First-principles data

[DFT-r2SCAN] HfTe3Se in Ama2: bulk modulus = 32 GPa
[SevenNet-0 (machine-learned potential)] cubic Al2 O1 Sc6 in Fm-3m, cubic: bulk modulus = 100 GPa
[MACE-MPA-0 (machine-learned potential)] hexagonal Co1 Cu2 Ni1 in P-6m2, hexagonal: bulk modulus = 156 GPa
[Stillinger-Weber (force field)] orthorhombic Hg1 S1 in Cmc21, orthorhombic: bulk modulus = 69 GPa; vs experimental value: Hg1 S1 (P3221): bulk modulus 19.4 GPa (powder, high-pressure X-ray diffraction to 20 GPa)
[DFT-PBEsol] tetragonal F1 Li1 Na2 Te1 in P4/mmm, tetragonal: bulk modulus = 34 GPa
[PET-MAD-S 1.6+D3(BJ) (machine-learned potential)] triclinic Cu4 La1 S4 Te4 Y3 in P1, triclinic: bulk modulus = 69 GPa
[DFT-PBEsol] monoclinic C2 Nb2 Ti1 in C2/c, monoclinic: bulk modulus = 215 GPa
[DFT-PBEsol] orthorhombic S2 Sc3 Se1 in Immm, orthorhombic: bulk modulus = 102 GPa
[DFT-PBEsol] tetragonal Br1 F4 Li1 in I-4, tetragonal: bulk modulus = 8 GPa
[DFT-PBEsol] tetragonal Cd2 O1 S1 in I-42d, tetragonal: bulk modulus = 81 GPa
[DFT-PBEsol] PdGeBi in C2/m: bulk modulus = 88 GPa
[PET-MAD-S 1.6+D3(BJ) (machine-learned potential)] orthorhombic S1 Zn1 in C222, orthorhombic: bulk modulus = 91 GPa; vs experimental value: S1 Zn1 (zincblende, F-43m): bulk modulus 77 GPa (low-temperature limit)
[DFT-PBEsol] monoclinic Sb5 Sc6 Se1 in C2/m, monoclinic: bulk modulus = 74 GPa
[PET-OMat-S (machine-learned potential)] monoclinic Ag2 Ca8 Rh1 in C2/m, monoclinic: bulk modulus = 26 GPa
[DFT-PBEsol] Ba2PoMnO6 in Fm-3m (remark: not the ground state): bulk modulus = 151 GPa
[DFT-r2SCAN] tetragonal Cu2 Mn1 Rh5 in I4/mmm, tetragonal (remark: doubtful): bulk modulus = 213 GPa